{"compound": "YAg8Ga4", "space_group": "I4/mmm", "method": "DFT (r2SCAN)", "mean atomic volume [Å3/atom]": 17.6}
{"compound": "Lu(ClO4)3·3H2O", "space_group": "P-1", "method": "r2SCAN+rVV10", "mean atomic volume [Å3/atom]": 11.0}
{"compound": "AgPb(BF4)F2", "space_group": "P1", "method": "r2SCAN+rVV10", "mean atomic volume [Å3/atom]": 14.8}
{"compound": "Li-Co-Al compound LiCo5Al6", "space_group": "Cmmm, orthorhombic", "method": "DFT (r2SCAN)", "mean atomic volume [Å3/atom]": 11.7}
{"compound": "Ti3GeN", "space_group": "Cmcm, orthorhombic", "method": "DFT (r2SCAN)", "mean atomic volume [Å3/atom]": 13.4}
{"compound": "Y4PdSeS2", "space_group": "P2/m, monoclinic", "method": "DFT (r2SCAN)", "mean atomic volume [Å3/atom]": 22.6}
{"compound": "KLuGeS4", "space_group": "P2_1, monoclinic", "method": "r2SCAN+rVV10", "mean atomic volume [Å3/atom]": 24.2}
{"compound": "Ca-Pt-In compound Ca3Pt3In", "space_group": "Cmcm, orthorhombic", "method": "DFT (r2SCAN)", "mean atomic volume [Å3/atom]": 22.9}
{"compound": "La3NiPd", "space_group": "C2/m", "method": "DFT (r2SCAN)", "mean atomic volume [Å3/atom]": 27.3}
{"compound": "potassium sodium tin arsenide K3Na2SnAs3", "space_group": "Cmce, orthorhombic", "lab value": "volume = 29.71 Å³/atom (diffraction)", "method": "r2SCAN+rVV10", "mean atomic volume [Å3/atom]": 29.1}
{"compound": "Ag2HgBr3Cl", "space_group": "Cm, monoclinic", "method": "r2SCAN+rVV10", "mean atomic volume [Å3/atom]": 26.1}
{"compound": "Ba2AcRhO6", "space_group": "C2/m", "method": "DFT (r2SCAN)", "mean atomic volume [Å3/atom]": 16.2}
{"compound": "rhodium platinum germanide Rh2PtGe4", "space_group": "C2/m, monoclinic", "method": "DFT (r2SCAN)", "mean atomic volume [Å3/atom]": 16.4}
{"compound": "L21 Ni2MnIn", "lab value": "volume = 14.01 Å³/atom (diffraction)", "method": "DFT (r2SCAN)", "mean atomic volume [Å3/atom]": 13.7}
{"compound": "zirconium nickel nitride Zr2NiN", "space_group": "Cmcm, orthorhombic", "method": "DFT (r2SCAN)", "mean atomic volume [Å3/atom]": 14.4}
{"compound": "YTcO4Br", "space_group": "C2/m, monoclinic", "method": "DFT (r2SCAN)", "mean atomic volume [Å3/atom]": 17.5}
{"compound": "Li2MnO2F", "space_group": "P-1", "method": "r2SCAN+U", "mean atomic volume [Å3/atom]": 8.9}
{"compound": "lithium europium uranium fluoride LiEuUF8", "space_group": "I-4, tetragonal", "method": "r2SCAN+U", "mean atomic volume [Å3/atom]": 14.2}
{"compound": "C19H15NO3S", "space_group": "P-1, triclinic", "method": "r2SCAN+rVV10", "mean atomic volume [Å3/atom]": 9.4}
{"compound": "Ru-Rh compound Ru3Rh", "space_group": "Pmmn, orthorhombic", "method": "DFT (r2SCAN)", "mean atomic volume [Å3/atom]": 13.5}
{"compound": "strontium calcium manganese oxide Sr3Ca5Mn8O24", "space_group": "P4/mmm, tetragonal", "method": "r2SCAN+U", "mean atomic volume [Å3/atom]": 10.6}
{"compound": "Mg-Zn-Ga compound MgZnGa2", "space_group": "Cmcm, orthorhombic", "method": "DFT (r2SCAN)", "mean atomic volume [Å3/atom]": 17.5}
{"compound": "rubidium gold antimonide Rb4AuSb", "space_group": "C2/c, monoclinic", "method": "DFT (r2SCAN)", "mean atomic volume [Å3/atom]": 44.5}
{"compound": "C13H18BrClO3", "space_group": "P2_1, monoclinic", "method": "r2SCAN+rVV10", "mean atomic volume [Å3/atom]": 9.3}
{"compound": "Ti-Mo compound Ti3Mo", "space_group": "Fm-3m, cubic", "method": "DFT (r2SCAN)", "mean atomic volume [Å3/atom]": 16.5}
{"compound": "calcium lanthanum copper silicide CaLaCuSi3", "space_group": "Fmmm, orthorhombic", "method": "DFT (r2SCAN)", "mean atomic volume [Å3/atom]": 20.8}
{"compound": "PrPt2", "space_group": "Fd-3m", "lab value": "volume = 19.09 Å³/atom (diffraction)", "method": "DFT (r2SCAN)", "mean atomic volume [Å3/atom]": 19.7}
{"compound": "Fe3Co2Pt3", "space_group": "Immm", "method": "DFT (r2SCAN)", "mean atomic volume [Å3/atom]": 13.1}
{"compound": "lithium uranium sulfide Li4US5", "space_group": "I4/m, tetragonal", "method": "DFT (r2SCAN)", "mean atomic volume [Å3/atom]": 18.2}
{"compound": "C15H10O2", "space_group": "P-1, triclinic", "lab value": "volume = 9.78 Å³/atom (296 K, diffraction)", "method": "r2SCAN+rVV10", "mean atomic volume [Å3/atom]": 9.3}
{"compound": "Ag2AuGa2", "space_group": "C2/c", "method": "DFT (r2SCAN)", "mean atomic volume [Å3/atom]": 17.6}
{"compound": "Mg-Cu-Al compound MgCu4Al3", "space_group": "P4/mmm, tetragonal", "method": "DFT (r2SCAN)", "mean atomic volume [Å3/atom]": 13.3}